Formula & Space group & Method & Result & measured \\
\hline
tetragonal Cu-Ga compound CuGa$_2$ & I4/mcm & DFT (r2SCAN) & volume 14.9 Å³/atom & CuGa2 (P4/mmm): volume = 15.59 Å³/atom (diffraction) \\
rhombohedral ordered Hg$_{0.5}$Cd$_{0.5}$Se & R3m & HSE06 + SOC & mean electron mass 0.05 m_e & - \\
orthorhombic Bi$_2$HgPuO$_8$ (bismuth mercury plutonium oxide) & Cmmm & DFT (r2SCAN) & sizes of spin moments (with spin-orbit coupling, Pu) 1.19 μB & - \\
rhombohedral Sc-Pd-Ga-Al compound ScPd$_4$Ga$_2$Al & R$\bar{3}$m & DFT (r2SCAN) & plasma frequency 5.88 eV; rms Fermi velocity 7.22 ×10⁵ m/s; resistivity times mean free path 10.5 ×10⁻¹⁶ Ω m²; lowest plasma frequency 5.39 eV; highest plasma frequency 6.10 eV; resistivity times mean free path along best axis 9.84 ×10⁻¹⁶ Ω m² & - \\